Simulation summary

Formula  Symmetry  Case  Theory  Remark  Result  experiment
tetragonal W-Ru-Co compound WRu2Co  P4/mmm  -  DFT (r2SCAN)  -  formation energy 0.05 eV atom⁻¹  -
orthorhombic Nb-Mo compound NbMo2  Cmme  -  PET-OMat-S (machine-learned potential)  -  volume 16.6 Å^3/atom  -
monoclinic SnPtS2TeSe  C2/m  +2.4% [010] uniaxial strain  rVV10  without LO-TO splitting  highest-frequency Γ mode without LO–TO splitting 280 1/cm  -
kesterite-type Cu2ZnGeTe4  -  -  PET-OMat-S (machine-learned potential)  -  volume 28.0 Å^3/atom  -
cubic BAs  F-43m  -  DD-r2SCANH  -  calculated Eg 1.87 eV  band gap 1.83 eV (zincblende, single crystal, UV-Vis transmission)
tetragonal calcium cadmium oxide CaCdO2  P4/mmm  -  hybrid DFT (HSE06)  -  volume 13.4 Å^3/atom  -
orthorhombic BaSi2  -  (010)-plane biaxial strain: -0.8%  MACE-MPA-0 (machine-learned potential)  -  volume 28.8 Å^3/atom  unstrained BaSi2 (Pnma): volume 29.03 Å³/atom (diffraction)
monoclinic CdHgC4N4Se2S2  C2  -  DFT (r2SCAN)  doubtful  hole eff. mass (directional harmonic avg.) 2.460 mₑ  -
tetragonal La-Ni-Au compound La3Ni2Au  P4/mmm  -  BEEF-vdW  -  calculated Eg 0.00 eV  -
tetragonal SrRu2GeAs  I4mm  (001)-plane biaxial strain: +3%  hybrid DFT (HSE06)  -  volume 19.7 Å^3/atom  -
rhombohedral Al4P2AsSb  R3m  at 8 GPa  hybrid DFT (HSE06)  -  calculated Eg 0.45 eV  -
rhombohedral calcium rhenium fluoride CaReF6  R-3  -  DFT (PBEsol)  doubtful  average electron effective mass 3.29 mₑ  -
orthorhombic Cs2Au2ZnHgTe4  C222  -  r2SCAN+D3(BJ)-ATM  -  hole eff. mass (directional harmonic avg.) 0.577 mₑ; maximum zone-centre phonon frequency ω_max of the modelled cell 193.8 1/cm; energy of mixing ΔE_mix (reference states: CsAuHgTe2 and CsAuZnTe2, both in space group Cmme) 4.086 meV atom⁻¹  -
rhombohedral cadmium iridium fluoride CdIrF6  R-3  -  DFT (r2SCAN)  -  volume 14.0 Å^3/atom  -
tetragonal copper scandium sulfide CuScS2  I-42d  -  hybrid DFT (HSE06)  -  mass per unit volume 3.367 g/cm³; nearest-neighbor distance averaged over all atoms 2.379 angstrom; lattice parameter a 5.456 angstrom; lattice parameter c 11.44 angstrom; mean Sc-site bond distance (CN = 4) 2.448 angstrom  -
rhombohedral scandium indium aluminum nitride Sc3In3AlN7  R3m  -  DFT (PBEsol)  -  calculated Eg 0.63 eV  -
hexagonal Ta-Ag compound TaAg3  P-6m2  -  hybrid DFT (HSE06)  doubtful: it includes the strain energy of another functional's geometry  formation energy 0.21 eV atom⁻¹  -
trigonal Mn-Co-Ni compound Mn2CoNi9  P-3m1  -  DFT (PBEsol)  -  transverse elastic wave velocity in the polycrystal 3.444 km/s; θD^el 518.6 K  -
orthorhombic Ba-Ca-Sn-Bi compound Ba3CaSn2Bi2  Fmmm  -  PET-OMat-S (machine-learned potential)  doubtful: the cell and its end members may not have kept one structure  energy of mixing ΔE_mix (reference states: Ca2SnBi and Ba2SnBi, both in space group P4/mmm) 32.76 meV atom⁻¹  -
triclinic tin lead oxide SnPb2O4  P1  (001)-plane biaxial strain: +1.5%  hybrid DFT (HSE06)  -  calculated Eg 2.78 eV  -
trigonal Ge6S5Se  P-3m1  -  DFT (r2SCAN)  -  calculated Eg 0.00 eV  -
La2GaSn2Ge  P-6m2  -  HSEsol+SOC  -  density of states within about 0.2 eV of the Fermi energy 0.416 states/eV per atom  -
orthorhombic cesium palladium platinum selenide Cs2Pd2PtSe4  Fmmm  (010)-plane biaxial strain: -0.75%  DFT (PBEsol)  -  lowest zone-center optical phonon frequency (negative if imaginary) 44.06 1/cm  -
ScGaO3  R-3c  -  DFT (r2SCAN)  -  average electron effective mass 1.46 mₑ  -
GaAl2BP4  P3m1  +1% biaxial strain in the (0001) plane  DD-r2SCANH  -  calculated Eg 1.50 eV  -
trigonal VInSbF6  P3  -  SCAN+rVV10  -  net magnetic moment μ 0.33 Bohr magnetons per atom  -
LaCu2InO4  P-3m1  +3% biaxial strain in the (0001) plane  SevenNet-0 (machine-learned potential)  -  volume 17.1 Å^3/atom  -
ZrTa2Ru3  P4/mmm  -  r2SCAN+SOC  -  density of states within about 0.2 eV of the Fermi energy 0.755 states/eV per atom  -
trigonal La-Sn compound LaSn2  P-3m1  -  PET-MAD-S 1.6 (machine-learned potential)  doubtful: it relaxed to a cell whose proportions differ from the given one's by over 8%  lowest zone-center optical phonon frequency (negative if imaginary) 96.96 1/cm  -
rhombohedral cadmium mercury telluride Cd3HgTe4  R3m  +1.5% [1-100] uniaxial strain  evGW0@r2SCAN  -  calculated minimum vertical band gap 0.936 eV  Cd0.75Hg0.25Te (alloy, F-43m): optical gap 1.03 eV (film, electrodeposited, annealed at 300 C, optical absorption)
rhombohedral tin silicide Sn7Si  R3m  -  DFT (r2SCAN)  -  density of states within about 0.2 eV of the Fermi energy 0.045 states/eV per atom  -
rhombohedral GaAlB2N4  R3m  (0001)-plane biaxial strain: +1%  DFT (r2SCAN)  without LO-TO splitting  highest-frequency Γ mode without LO–TO splitting 1158 1/cm  -